Calculated properties

HSE06 run on monoclinic TiO2 in No. 12 finished: calculated minimum direct band gap = 4.01 eV [lab value: TiO2 (anatase, I41/amd): smallest direct gap 3.98 eV (experiment quoted from earlier work)]
HSE06 run on monoclinic InRuO4 in No. 14 finished: calculated minimum direct band gap = 1.90 eV